DFT results

Fe1 Hf2 N1 (space group R3m) | r²SCAN | formation enthalpy: -0.8 eV/atom
C6 Cu3 Fe1 N6 (space group P-31m), same cell size and shape as FeAg3C6N6 | PBEsol | net spin moment: 0.1 μB/atom
LaFe2CoC (space group P4/mmm) | HSE06 (remark: doubtful: the cell isn't fully relaxed) | calculated bandgap: 0.0 eV
Mg5 S4 Se1 Te1 Zn1 (space group Pm) | PBEsol | electron effective mass m*: 0.23 mₑ
BaAl2TiO6 (space group R32) | r²SCAN | electron effective mass m*: 1.08 mₑ
L10 CoPt, (001)-plane biaxial strain: -1.5% | PBEsol+SOC | DOS within ~0.2 eV of EF: 1.065 states/eV per atom | largest local spin magnetic moment μ_spin: 1.753 μ_B | maximum magnitude of the site-projected orbital moment: 0.088 μ_B; vs lab value: CoPt (P4/mmm): ordered moment 1.7 μB (for Co, on a powder)
Hg1 Mg2 Se4 Zn1 (space group Cm), [100] axis strained uniaxially by +2% | r²SCAN | elastic strain energy: 2.098 meV per atom | uniaxial stress (+ tensile, − compressive): 1.310 GPa
Ag2 Ge1 Mg1 Te4 (space group I-42m) | PBEsol+D3 (remark: doubtful: it includes the strain energy of another functional's geometry) | formation enthalpy: -0.1 eV/atom
Ge1 S4 Si1 (space group I-4), (100)-plane biaxial strain: -2% | HSE06 | calculated lowest direct bandgap: 3.897 eV | elastic strain energy: 4.501 meV per atom | average in-plane stress (tensile positive): -1.474 GPa
Cd3 Mg1 O1 (space group Pm-3m) | r2SCAN+rVV10 | V/N: 20 Å³/atom
As2 La1 Ni1 (space group P4/nmm), +2% (001) biaxial strain, out-of-plane dimension fixed | SCAN+rVV10 | calculated bandgap: 0.0 eV
Ag1 Al3 Co1 Cu1 (space group I4/mmm) | LDA (remark: doubtful: it includes the strain energy of another functional's geometry) | formation enthalpy: -0.3 eV/atom
O6 Si2 Ti1 (space group C2) | GW (G0W0@PBEsol) | calculated lowest direct bandgap: 7.370 eV
C13H10N4O5 (space group C2) | DD-RSH-CAM | calculated bandgap: 4.4 eV
ZrB12 (zirconium dodecaboride) (space group Fm-3m), (111)-plane biaxial strain: -1.2% | HSE06 (remark: without LO-TO splitting) | highest-frequency Γ mode without LO–TO splitting: 1164 1/cm; vs lab value: unstrained ZrB12 (Fm-3m): highest zone-centre phonon 1090 cm⁻¹ (single crystal, polarised Raman scattering)
Al2 Se4 Te1 (space group C2/m) | PBEsol+D3(BJ) | calculated lowest direct bandgap: 1.498 eV